Computed values

| Formula | Space group | Case | Functional | V/N [Å3/atom] | measured |
|---|---|---|---|---|---|
| rutile tin dioxide | - | - | PBE+D3 | 12.7 | volume 11.97 Å³/atom (diffraction) |
| Sb4 Se1 Te5 | Cm | - | DFT (LDA) | 30.0 | - |
| Ni4 Si3 Zn3 | Pm | - | DFT (PBEsol) | 12.5 | - |
| SrPtGe3 | I4mm | - | DFT (PBEsol) | 20.3 | - |
| Co5 Fe3 | Pmm2 | +0.75% uniaxial strain along [001] | EAM (force field) | 11.3 | - |
| Co1 Fe2 Ni1 | P4/mmm | - | MEAM (force field) | 11.4 | - |
| As1 B1 Ga1 N1 | R3m | - | DFT (PBEsol) | 12.7 | - |
| LaAlO$_{3}$ (lanthanum aluminate) | I4/mcm | - | DFT (LDA) | 10.5 | LaAlO3 (Pm-3m): volume 11.11 Å³/atom (diffraction) |